Calculated properties

* Ni₃Mn (I4/mmm, #139): GGA-PBEsol atomic volume 10.7 Å3/atom; vs lab value: Ni3Mn (Pm-3m): volume = 11.60 Å³/atom (diffraction)
* Al₂Ga₂TeSeS₂ (Pm, #6): r²SCAN+D3(BJ) atomic volume 24.6 Å3/atom